Computed values

tetragonal Au5GePb in #123 / HSEsol / calculated band-gap energy: 0.00 eV
Ta3RhFe2Al3 in P-62m, on the lattice of Hf3RhFe2Al3 / hybrid DFT (HSE06) / calculated band-gap energy: 0.00 eV
VMnSe5 in P21/m / hybrid DFT (HSE06) / calculated band-gap energy: 0.00 eV
orthorhombic CoGdPbSi2 in #42 / hybrid DFT (HSE06) / calculated band-gap energy: 0.00 eV
rhombohedral Hg2Mg2SSe3 in #160, uniaxial strain ε = +0.75% along [1-100] / hybrid DFT (HSE06) / calculated band-gap energy: 0.92 eV
tetragonal Cu2MnRh5 in #139, -0.8% (100) biaxial strain / hybrid DFT (HSE06) / calculated band-gap energy: 0.00 eV
GaSeTe in P1 / hybrid DFT (HSE06) / calculated band-gap energy: 1.20 eV
L21-AlNi2Ti, -1.6% (001) biaxial strain / LAK / calculated band-gap energy: 0.00 eV; vs experiment: unstrained AlNi2Ti (Heusler, Fm-3m): band gap 0 eV (a metal, no gap)
kesterite CZTSe in #82, uniaxial strain ∥ [100]: -3%, transverse dimensions constant / hybrid DFT (HSE06) / calculated band-gap energy: 0.82 eV; vs experiment: unstrained Cu2ZnSnSe4 (tetragonal (kesterite or stannite), I-4): band gap 0.93 eV (300 K, spectroscopic ellipsometry)
MgHg2STe2 in P3m1 / HSE12s / calculated band-gap energy: 0.69 eV
CH4 in I-43m, at 1.5 GPa / DFT (LDA) / calculated band-gap energy: 7.88 eV
cubic AlF6La in #225 / DFT (r2SCAN) / calculated band-gap energy: 7.24 eV
rhombohedral Ga2Se2Te in #160, with the lattice vectors of Sb2Se2Te / optPBE-vdW / calculated band-gap energy: 0.00 eV
C8H4N2 in P21/c, at 0.5 GPa / HSE06+D3 / calculated band-gap energy: 4.24 eV
FePd3 in P4/mmm / PBEsol+DMFT / calculated band-gap energy: 0.00 eV; vs experiment: FePd3 (Pm-3m): band gap 0 eV (a metal, no gap)
wolframite-type gallium tantalate in #13, +1% (010) biaxial strain / hybrid DFT (HSE06) / calculated band-gap energy: 5.12 eV; vs experiment: unstrained GaTaO4 (P2/c): band gap 4.61 eV (powder, diffuse reflectance)
tetragonal Co2IrNi in #139 / DFT (r2SCAN) / calculated band-gap energy: 0.00 eV
tetragonal silver thiogallate / hybrid DFT (HSE06) / calculated band-gap energy: 2.27 eV; vs experiment: band gap 2.7 eV (300 K, thermal gap)
tetragonal GaHgSe2 in #140, under 6 GPa / hybrid DFT (HSE06) / calculated band-gap energy: 0.00 eV
monoclinic aluminium niobate in #12, uniaxial strain ε = +1.6% along [010] / PBE0@PBE / calculated band-gap energy: 6.23 eV
tetragonal Pb3Se2SnTe2 in #123, uniaxial strain ε = +0.75% along [110] / DFT (r2SCAN) / calculated band-gap energy: 0.00 eV
orthorhombic CV2, under 2.5 GPa / hybrid DFT (HSE06) / calculated band-gap energy: 0.00 eV; vs experiment: VC0.5 (alloy, orthorhombic, Pbcn) at ambient pressure: band gap 0 eV (a metal, no gap)
monoclinic AlGa2N4Sc in #6 / r²SCAN0 / calculated band-gap energy: 5.02 eV
monoclinic Ag2HgS3SiTe in #8, -1% (010) biaxial strain / rMS-RPBEl / calculated band-gap energy: 0.48 eV